Simulation summary

With r2SCAN+D3(BJ), we obtain for trigonal Se (remark: doubtful: two programs disagree under rev-vdW-DF2) a computed band gap of 1.11 eV. Measurements on it find a band gap of 1.86 eV.
Calculations on ordered Si0.5Ge0.5C (No. 156) with HSE06 hybrid DFT yield a computed band gap of 2.62 eV.
With DFT (PBEsol), we obtain for Fe6PtPd (No. 225) a density of states within about 0.2 eV of the Fermi level of 1.101 states/eV per atom, a spin polarisation near the Fermi level of -57.84 %, a shear modulus (Hill average) of 45.15 GPa, a Young's modulus (Hill average) of 124.9 GPa, an elastic constant C11 of 198.9 GPa and an elastic constant C12 of 167.2 GPa.
Calculations on Cs2CrOBr5 (No. 107) with r2SCAN meta-GGA yield a volume of 33.7 Å³ per atom.
With HSE06 hybrid DFT, we obtain for Sr2TaNbN2O4 (No. 103) (at 7.5 GPa) a change in volume of -4.834 %.
Calculations on Ni6CuAgIn4 (No. 139) with LDA (VWN) yield a density of states within about 0.4 eV of the Fermi level of 0.557 states/eV per atom.
Calculations on Mg4Pt2PdIn (No. 166) with SOGGA11 yield a volume of 17.5 Å³ per atom.
Calculations on B5N3As2 (No. 8) (-2% biaxial strain in the (001) plane) with r2SCAN meta-GGA yield a longest distance from As to its first shell of neighbours of 2.068 Å and a strain normal to the (001) plane of 0.865 %.
With DFT-LDA, we obtain for C2H6Zn (P21/c) (remark: doubtful) a hole mass (harmonic mean over directions) of 2.410 m_e.
Calculations on GaSb2Se (No. 160) (+1.8% shear strain between [0001] and [11-20]) with HSE06+D3(BJ) yield a density of states within about 0.2 eV of the Fermi level of 0.315 states/eV per atom and a mean Fermi velocity of 6.415 10⁵ m/s.
With r2SCAN meta-GGA, we obtain for In2Cu2Sn3 (No. 139) (on the lattice of In2Au2Sn3) a density of states within about 0.2 eV of the Fermi level of 0.406 states/eV per atom.
With DFT (PBEsol), we obtain for V6MoFe (No. 123) a density of states within about 0.2 eV of the Fermi level of 0.966 states/eV per atom.
Calculations on BaLaFe2O5 (No. 123) (no spin) with MS-B86bl yield a density of states within about 0.2 eV of the Fermi level of 1.164 states/eV per atom.
With DFT-LDA, we obtain for UPdSb2 (P4/nmm) (remark: not the ground state) a volume of 21.3 Å³ per atom.
With rev-vdW-DF2, we obtain for MoSiO2 (P3m1) a density of states within about 0.2 eV of the Fermi level of 0.325 states/eV per atom and a mean Fermi velocity of 5.543 10⁵ m/s.
Calculations on Lu4Sc2RhO12 (No. 1) with HSE06 hybrid DFT yield a largest spin moment on one atom of 1.469 μB.
With r2SCAN meta-GGA, we obtain for Cr2Ir (No. 63) (+3% biaxial strain in the (001) plane) a lattice constant a of 2.749 Å, a lattice constant b of 14.17 Å, a lattice constant c of 3.989 Å, a density of 12.66 g/cm³, a mean distance to the nearest neighbour of 2.496 Å and a shortest distance from Cr to its first shell of neighbours of 2.435 Å.
Calculations on CoPtNi4Si6 (No. 25) with r2SCAN meta-GGA yield a density of states within about 0.4 eV of the Fermi level of 0.219 states/eV per atom.
Calculations on BaSrPt2Sn6 (No. 38) with r2SCAN+SOC yield a formation energy of -0.68 eV per atom.
With r2SCAN meta-GGA, we obtain for Cd4S3 (No. 166) a computed band gap of 0.00 eV.
With PET-MAD-S 1.6 (machine-learned potential), we obtain for Au2CdGeS4 (I-42m) a volume of 22.5 Å³ per atom.
Calculations on WO3 (No. 221) with PET-OMAD-S (machine-learned potential) yield a volume of 13.8 Å³ per atom. Measurements on WO3 (P21/c) find a volume of 13.22 Å³/atom (diffraction).
With r2SCAN meta-GGA, we obtain for CdHgSSe (P3m1) (-1.6% biaxial strain in the (0001) plane) a computed band gap of 0.20 eV.
With BEEF-vdW, we obtain for Y4SnN5 (No. 87) a volume of 14.9 Å³ per atom.